crystal, space group, system, functional, remark, highest-frequency Γ mode without LO–TO splitting [cm⁻¹], measured
CaAgSeCl, R-3m, +3% biaxial strain in the (0001) plane, HSE06+D3, without LO-TO splitting, 244, -
GeP, P3̄m1, -, r2SCAN+rVV10, without LO-TO splitting, 378, "GeP (C2/m): highest zone-centre phonon = 375 cm⁻¹ (single crystal, polarised Raman)"
Ba2In2O5, P4/mmm, -, AM05, without LO-TO splitting, 690, -
MoNb₂Zr, P4/mmm, -, PBEsol, without LO-TO splitting, 237, -